Simulation summary

With PET-OMat-S (machine-learned potential), we obtain for rutile VO2 (P42/mnm) (remark: doubtful: it relaxed to a cell whose proportions differ from the given one's by over 8%) a bulk modulus K of 224 GPa. Experiment gives VO2 (monoclinic M1, P21/c) a bulk modulus of 213 GPa (300 K, high-pressure powder XRD).
With r2SCAN+D3(BJ), we obtain for Hf2SnSe4Te2 (P3m1) a near-Fermi-level density of states (DOS, window half-width ≈ 0.2 eV) of 0.119 states/eV per atom.